Q: What does r2SCAN give for CuHgO6Se2 in P21/c?
A: The formation energy from the elements is -0.7 eV/atom.

Task: estimate the PBE+D3 result for Mg4Nb2O9 in P-3c1.
Answer: formation energy from the elements -2.8 eV/atom
In the lab, Mg4Nb2O9 (P-3c1) shows a formation enthalpy of -4424 kJ/mol (powder, DSC heat of reaction of MgO with Nb2O5).

Task: estimate the vdW-DF2 result for cervantite (O2Sb).
Answer: formation energy from the elements -1.4 eV/atom
As measured, it has a formation enthalpy of -907.5 kJ/mol for Sb2O4 (cervantite, 298.15 K).

Task: estimate the optB88-vdW result for inverse spinel Fe2MgO4 in Imma.
Answer: formation energy from the elements -2.0 eV/atom
Measurements on Fe2MgO4 (Fd-3m) find a formation enthalpy of -349.9 kcal/mol, or -2.168 eV/atom (298 K).

Q: What does r2SCAN+D4 give for Fe2O9Se3 in P63/m?
A: The formation energy from the elements is -1.1 eV/atom.
Experimentally, Fe2O9Se3 (phase not stated) has a formation enthalpy of -1706.2 kJ/mol (298 K).

Q: What does PBE give for L12 LuPt3?
A: The formation energy from the elements is -1.0 eV/atom.

Task: estimate the PBEsol result for A15 V3Ge in Pm-3n.
Answer: formation energy from the elements -0.4 eV/atom
Experimentally, it has a formation enthalpy of -141.2 kJ/mol, or -0.3659 eV/atom (cubic, 298 K).

Q: What does PBE+D3 give for Heusler GeLiPd2 in Fm-3m?
A: The formation energy from the elements is -0.7 eV/atom.

Task: estimate the rVV10 result for Pb3Zr5 in P63/mcm.
Answer: formation energy from the elements -0.2 eV/atom
Experiment gives it a formation enthalpy of -404.8 kJ/mol, or -0.5244 eV/atom (high-temperature direct synthesis calorimetry).

Task: estimate the vdW-DF-cx result for T′-Nd2CuO4 in I4/mmm.
Answer: formation energy from the elements -2.7 eV/atom

Task: estimate the r2SCAN+rVV10, corrected for spin-orbit coupling result for B2 AlIr.
Answer: formation energy from the elements -1.0 eV/atom
When it is measured, the formation enthalpy is -185 kJ/mol (give or take 0.018, by direct synthesis calorimetry).

Task: estimate the PBEsol result for N4Th3 in R-3m.
Answer: formation energy from the elements -1.7 eV/atom
Measurements on it find a formation enthalpy of -1290 kJ/mol (298 K).

Q: What does PBE give for Cd4P2I3 in Pbca?
A: The formation energy from the elements is -0.4 eV/atom.

Task: estimate the vdW-DF2 result for szomolnokite (FeSO4·H2O) in C2/c.
Answer: formation energy from the elements -1.2 eV/atom
Experimentally, it has a formation enthalpy of -1243 kJ/mol for FeH2SO5, or -1.432 eV/atom (298.15 K, compiled experimental value).

Task: estimate the LDA result for cubic elpasolite Cs2F6KMn.
Answer: formation energy from the elements -2.9 eV/atom

Task: estimate the BEEF-vdW result for corundum-type Mg4O9Ta2.
Answer: formation energy from the elements -2.9 eV/atom